[rVV10] cubic Rh2Y (space group Fd-3m): formation energy from the elements = -0.73 eV/atom [expt.: formation enthalpy = -196.2 kJ/mol (powder, direct synthesis calorimetry at 1473 K)]
[r²SCANh] hexagonal RbScSe2O6 (space group P6_3mc): formation energy from the elements = -1.89 eV/atom
[SCAN] tetragonal CaWO4 (calcium tungstate) (space group I4_1/a): formation energy from the elements = -2.88 eV/atom [expt.: formation enthalpy = -387 kcal/mol, or -2.8 eV/atom (298 K)]
[MS2] B19 TiPd (space group Pmma): formation energy from the elements = -0.56 eV/atom